Computed values

Compound & Space group & Case & Method & Mean atomic volume [Å³/atom] & experiment \\
\hline
ordered Zr₀.₅Ti₀.₅Ge & P4/mmm & - & r2SCAN & 19.0 & - \\
Ag₃SBr & R3 & - & PET-MAD-S 1.6 (machine-learned potential) & 22.8 & - \\
Li₂Ga₂Se₃S & Cm & -1% biaxial strain in the (001) plane & PBEsol & 21.7 & - \\
TiGeSi & F222 & -3% uniaxial strain along [001] & PET-OMat-S (machine-learned potential) & 14.9 & - \\
W₅Mo₂ & Fmmm & -1.5% biaxial strain in the (001) plane & EAM (force field) & 15.6 & - \\
Ge-II & - & - & PBEsol & 18.4 & Ge (Fd-3m): volume = 22.64 Å³/atom (298 K, diffraction) \\
As & Pm3̄m & - & LDA & 19.2 & As (R-3m): volume = 21.33 Å³/atom (78 K, diffraction) \\
WMoS3Se & Cm & -3% biaxial strain in the (100) plane & PET-MAD-S 1.6+D3(BJ) (machine-learned potential) & 17.6 & - \\
NiAl₂ & I4/mmm & -0.5% biaxial strain in the (001) plane & RPBE & 13.5 & - \\
CuPt-type In₀.₅Ga₀.₅As & - & -0.5% biaxial strain in the (0001) plane & PBEsol & 25.3 & - \\
Ni₃Zn₃GaAs & Amm2 & - & PET-OMat-S (machine-learned potential) & 13.2 & - \\
Ag₃CuNi₂Sn₂ & Pm & +2% biaxial strain in the (001) plane & PBEsol & 15.7 & - \\